DFT results

LAK gives CoNi₂Pt (Pmmm, orthorhombic) a net magnetic moment μ of 0.99 μB per atom.

Experimentally, MnPtSn (C1b, F-43m) at ambient pressure has a saturation moment per atom of 1.17 μB. PW91 predicts that C1b MnPtSn (under 6 GPa) has a net magnetic moment μ of 1.13 μB per atom.

PBE+U gives Ca₄FeO₈Ta (Cmmm, orthorhombic) (at the lattice parameters of Sr₄FeTaO₈) a net magnetic moment μ of 0.36 μB per atom.

In experiments on unstrained Fe3O4 (Fd-3m), the saturation moment per atom is 0.586 μB (approximate). DFT-PBE predicts that magnetite (Fe₃O₄) (Fd3̄m, cubic) (+2.4% (001) biaxial strain, out-of-plane dimension fixed) (remark: not the ground state; doubtful) has a net magnetic moment μ of 1.99 μB per atom.

DFT (LDA) gives Ni₂Pt (I4/mmm, tetragonal) a net magnetic moment μ of 0.46 μB per atom.

DFT-PBE predicts that Tl2KVF6 (Fm-3m) has a net magnetic moment μ of 0.20 μB per atom.

WC predicts that Fe₂PdPt (C2/m, monoclinic) has a net magnetic moment μ of 1.58 μB per atom.

PBE+U gives Rb2Co2Nb4O13 (C2/m) a net magnetic moment μ of 0.29 μB per atom.

DFT-PBEsol gives CoN₄Sc₂Si (P6̄m2, hexagonal) a net magnetic moment μ of 0.16 μB per atom.

DFT-PBE predicts that Hf₂NbO₈Ti (P2, monoclinic) has a net magnetic moment μ of 0.06 μB per atom.

DFT-r2SCAN predicts that CrN (I4/mmm) (at 2.5 GPa) has a net magnetic moment μ of 0.00 μB per atom.

Experimentally, Na3CrP2O8 (C2/c) has a saturation moment per atom of 0.2071 μB (powder, in a saturating field, 1.6 K, pulsed-field magnetisation scaled to SQUID data). DFT-r2SCAN predicts that Na3CrP2O8 (C2/c) has a net magnetic moment μ of 0.21 μB per atom.

DFT-r2SCAN predicts that Fe₆GaSb (P6̄m2, hexagonal) (AFM stacking of FM (0001) layers) has a net magnetic moment μ of 0.06 μB per atom.

Experiment gives unstrained Ni0.75Pd0.25 (alloy, Fm-3m) a saturation moment per atom of 0.59 μB. revPBE gives PdNi3 (P4/mmm) (-1.2% uniaxial strain along [110]) a net magnetic moment μ of 0.59 μB per atom.

DFT-PBEsol gives Al₂BiO₆Ti (R3, rhombohedral) a net magnetic moment μ of 0.10 μB per atom.

vdW-DF2 predicts that Rh3Co3Al2 (P-6m2) has a net magnetic moment μ of 0.75 μB per atom.